Calculated properties

With DFT-HSE06, we obtain for rhombohedral SrAgIn$_2$ in R3m, #160 a computed E$_{gap}$ of 0.00 eV.
With DFT-HSE06, we obtain for CsRb2InI6 in R3 an electron band mass of 0.74 m0.
With optB88-vdW, we obtain for LuScS2Cl2 in Pmm2 a highest phonon frequency at q = 0 for the cell used in the calculation of 355.0 cm^-1.
Calculations on α-cristobalite SiO2 in P41212 (+2% biaxial strain in the (110) plane, other dimensions held) with BEEF-vdW yield a computed E$_g$ (direct) of 5.470 eV. In experiments on unstrained SiO2 (P42/mnm), the optical gap is 8.75 eV (single crystal, 290 K, optical absorption threshold).